Simulation summary

Q: What does DD-r²SCANH with spin-orbit coupling give for BeSb2 (C222_1, #20)?
A: The computed band-gap energy is 0.86 eV.

Task: estimate the HSE06 result for Ge2LiS (P-3m1, #164).
Answer: computed band-gap energy 0.73 eV

Q: What does HSE06 give for HgP4 (P2/m, #10)?
A: The computed band-gap energy is 0.12 eV.

Q: What does PBEsol give for LiCaHg (P-6m2)?
A: The computed band-gap energy is 0.00 eV.

Q: What does an optimally tuned hybrid with spin-orbit coupling give for low-BaO5Si2?
A: The computed band-gap energy is 8.46 eV.

Task: estimate the HSE06 result for F6KMgRh (Pna2_1, #33).
Answer: computed band-gap energy 4.37 eV

Q: What does HSE06 give for AsBaCs (P4/nmm, #129)?
A: The computed band-gap energy is 1.52 eV.

Q: What does DD-RSH-CAM with spin-orbit coupling give for Ba2GeO12Sr2Ti3 (R-3m, #166)?
A: The computed band-gap energy is 4.63 eV.

As measured, Cd0.5Zn0.5Se (alloy, F-43m) has a band gap of 2.1 eV (experimental value quoted from Adachi's 2009 compilation).
Task: estimate the GW (G0W0@r²SCAN) result for ordered Cd0.5Zn0.5Se (R3m, #160) (start: r²SCAN).
Answer: computed band-gap energy 2.01 eV

Task: estimate the HSE06 result for InLuO3 (R-3, #148).
Answer: computed band-gap energy 4.49 eV

Task: estimate the HSE06 result for CuP3Si2 (Imm2, #44).
Answer: computed band-gap energy 0.26 eV

Q: What does HSE06 give for MoS2 (P-6m2, #187)?
A: The computed band-gap energy is 1.74 eV.

Q: What does HSE06 give for B6PbS12Sr2 (Cc, #9)?
A: The computed band-gap energy is 3.13 eV.

Q: What does r2SCAN give for H6LaRh4 (P-6m2, #187)?
A: The computed band-gap energy is 0.00 eV.

Task: estimate the HSE06+D3 result for Bi3Br7Te (P-3m1, #164).
Answer: computed band-gap energy 2.76 eV

Task: estimate the HSE06 result for F6S2Sb2Si (C2, #5).
Answer: computed band-gap energy 3.17 eV

Q: What does r2SCAN give for CaPt (Cmcm, #63) (ISPIN = 1)?
A: The computed band-gap energy is 0.00 eV.

Task: estimate the HSE06 result for BiCdClO2 (P2_1/m, #11).
Answer: computed band-gap energy 4.15 eV

Task: estimate the rev-vdW-DF2 result for GeF2 (P212121).
Answer: computed band-gap energy 4.09 eV

Task: estimate the HSE06 result for BiO4Sc (Cmmm, #65).
Answer: computed band-gap energy 1.75 eV

Task: estimate the HSE06 result for KNaCd2P2 (Pmma).
Answer: computed band-gap energy 0.94 eV

Task: estimate the DD-r²SCANH with spin-orbit coupling result for ILuTe (Cmcm, #63).
Answer: computed band-gap energy 2.35 eV

Q: What does GW (G0W0@r²SCAN) give for wolframite-type O4ScTa (P2/c, #13)?
A: The computed band-gap energy is 6.29 eV.

Q: What does G0W0 with spin-orbit coupling give for Ag2TeI6 (P-31m)?
A: The computed band-gap energy is 1.71 eV.